formula & space group & case & method & result & measured \\
\hline
Hf2CoAl3 & P63/mmc & - & r2SCAN+SOC & density of states within about 0.4 eV of the Fermi level 0.610 states/eV per atom; largest spin moment on one atom 1.162 μB; largest orbital moment on one atom, in size 0.099 μB & - \\
Nb4Mo3Ru & Pmmm & +1% biaxial strain in the (001) plane & r²SCAN & lattice constant a 3.230 Å; lattice constant b 4.580 Å; lattice constant c 8.990 Å; density 9.497 g/cm³; mean distance to the nearest neighbour 2.758 Å; shortest distance from Nb to its first shell of neighbours 2.740 Å & - \\
BaCaMnO4 & I4mm & - & HISS & largest spin moment on one atom 2.756 μB & - \\
TaRu2Al5 & I4/mmm & at 6 GPa & HSE06 & elastic constant C33 249.7 GPa; elastic constant C44 109.2 GPa; Poisson's ratio (Hill average) 0.255; longitudinal speed of sound in a polycrystal 6.537 km/s; transverse speed of sound in a polycrystal 3.749 km/s; elastic Debye temperature 511.0 K & - \\
As2Ge3S3Te3 & R3m & - & r2SCAN+rVV10 & formation energy -0.07 eV per atom & - \\
Y4Hf3Si3O18 & Cm & - & MACE-MPA-0 (machine-learned potential) & formation energy -3.32 eV per atom & - \\
Pb4Si7C & P3m1 & - & LDA & theoretical band gap 0.00 eV & - \\
Co4Fe5Ni & P2/m & - & PET-OMat-S (machine-learned potential) & bulk modulus 174 GPa & - \\
In7P4As3 & R3m & R3m order with 29% unlike pairs & r2SCAN+rVV10 & hole mass (harmonic mean over directions) 0.115 m_e & - \\
PuS (plutonium monosulfide) & P6_3/mmc & started as NiAs type & r²SCAN & density of states within about 0.2 eV of the Fermi level 1.230 states/eV per atom; mean Fermi velocity 1.057 10⁵ m/s; spin polarisation near the Fermi level 86.64 %; largest spin moment on one atom 5.612 μB; energy relative to the Pm-3m structure 9.16 meV/atom & - \\
LaPtSn2 & P2_1/m & - & SevenNet-0 (machine-learned potential) & lowest optical phonon at the zone centre (negative if imaginary) 32.83 cm⁻¹ & - \\
rhombohedral cadmium titanate & - & - & HSE06 & theoretical smallest direct gap 4.780 eV & CdTiO3 (R-3): band gap = 4.0 eV (film, 151.04 nm, UV-Vis transmission) \\